First-principles data

According to AM05, the (11-20) facet of NbSiC2 (R3m) (thickness t = 8.0 Å) has a density of states within about 0.2 eV of the Fermi energy of 0.293 states/eV per atom. At the HSE06@PBE level, the (110) facet of InGaAlP3 (C2221) (thickness t = 5.3 Å) shows an E_vac − E_CBM of 3.29 eV. At the PBEsol+U level, the (0001) facet of 1T-Li2MnO2 (thickness t = 5.2 Å) shows a maximum atom-resolved spin moment of 4.548 μB. At the MACE-MPA-0 (machine-learned potential) level, the (10-10) surface of Hf2CO (R-3m) (5.6 Å film) shows a γ_surf of 2.38 J m-2. According to PBEsol, ordered Ta0.5Nb0.5WSi4 (P-1) has a volume of 13.9 Å^3/atom. At the rev-vdW-DF2 level, the (0001) facet of CrSi2-type TaGe2 (thickness t = 6.7 Å) shows a density of states within about 0.2 eV of the Fermi energy of 0.946 states/eV per atom. At the PBE0@PBE level, an O_i× center in CsLiSO4 (P63) (supercell size: 28 atoms) shows a theoretical largest gap near E_F of 6.882 eV and a theoretical E_gap (HOMO-LUMO) of 6.882 eV. At the optB88-vdW level, a neutral S vacancy (site 1 of 4) in NbMo3S8 (P-6m2) (36-atom cell) shows a density of states within about 0.4 eV of the Fermi energy of 0.240 states/eV per atom. At the vdW-DF-cx level, CuInSnO4 (Imma) shows a total magnetic moment per atom of 0.03 μB/atom. At the r2SCAN+D4 level, KAg2AsO4 (I-42m) shows a theoretical band gap of 0.63 eV. According to r2SCAN, ordered Si6Sn0.5Ge0.5C5 (Amm2) has a crystal density of 3.787 g/cm³, a mean NN distance of 1.944 Å, a lattice constant a of 10.07 Å, a lattice constant b of 6.172 Å, a lattice constant c of 9.154 Å and a mean bond length at the Ge site for 4-fold coordination of 2.359 Å. At the PBE0 level, Ta substituting for Th in ThGeO4 (I41/amd) (1 in 6) (remark: doubtful: differences from other cells or methods may come from unequal k-meshes, smearings or other settings) shows a maximum atom-resolved spin moment of 0.525 μB. At the PBEsol level, Ag substituting for Ni in CaNiZnP2 (I-4m2) (1 in 5) shows a lattice constant a of 3.873 Å, a lattice constant c of 10.74 Å, an average distance from the impurity site to the 4 nearest atoms of 2.567 Å and a relative change in volume per atom of 3.953 %. At the PBE level, ordered Mg0.5Cd0.5Se (P3m1) shows a volume of 28.2 Å^3/atom. In experiments on Sn (Fd-3m), the Debye temperature is 210 K (gray, calorimetric, low-temperature limit). In experiments on Sn (I41/amd), the transverse speed of sound is 1.67 km/s (293 K, isotropic solid). In experiments on Sn (beta (white tin), I41/amd), the Poisson's ratio is 0.33. In experiments on Sn (white, I41/amd), the longitudinal speed of sound is 3.3 km/s (298 K). At the PBEsol level, diamond cubic Sn shows a VRH Poisson's ratio of 0.277, a longitudinal acoustic velocity (polycrystalline average) of 3.542 km s⁻¹, an isotropic aggregate V_S of 1.968 km s⁻¹ and a Debye temperature (elastic) of 199.7 K. According to PBEsol, an Ag_Mn center in MnB2 (P6/mmm) (site fraction 1/8) has a lattice constant a of 3.001 Å, a lattice constant c of 2.999 Å, an average distance from the impurity site to the 12 nearest atoms of 2.354 Å and a relative change in volume per atom of 5.050 %. At the PBE level, the (100) facet of WRuO4 (Cmmm) (thickness t = 13.6 Å) shows a density of states within about 0.2 eV of the Fermi energy of 0.625 states/eV per atom. At the B3LYP level, a neutral Pt vacancy (site 3 of 3) in K2Pt4Se3S3 (Cm) (24-atom cell) (remark: doubtful) shows a theoretical largest gap near E_F of 0.784 eV. At the r2SCAN level, Ca8BiSb3O2 (Amm2) shows a m_e* of 0.24 mₑ. According to PBEsol, ZnGeO3 (C2/m) has a crystal density of 5.534 g/cm³, a mean NN distance of 1.821 Å, a lattice constant b of 3.040 Å, a lattice constant c of 5.809 Å, a conventional unit cell angle β of 101.6 deg and a mean bond length at the Zn site for 6-fold coordination of 2.098 Å. At the r2SCAN level, a neutral Y vacancy in LaYO3 (P3m1) (30-atom cell, from the pure elements) shows a formation enthalpy of 13.94 eV. Measurements on Ag (Fm-3m) find a volume of 17.05 Å³/atom (293 K, diffraction). At the PBE level, face-centered cubic Ag shows a volume of 17.8 Å^3/atom. At the PBE+D3(BJ) level, an Y_Ta center (next to 3 S and 3 Se) in TaWS2Se2 (P3m1) (site fraction 1/6) shows a ΔE_sub of 0.20 eV. At the LDA level, an atomically thin sheet of V2PAsS6 (Cm) (1L) shows a density of states within about 0.2 eV of the Fermi energy of 0.548 states/eV per atom, a spin polarization around the Fermi energy of 99.57 % and a maximum atom-resolved spin moment of 2.107 μB.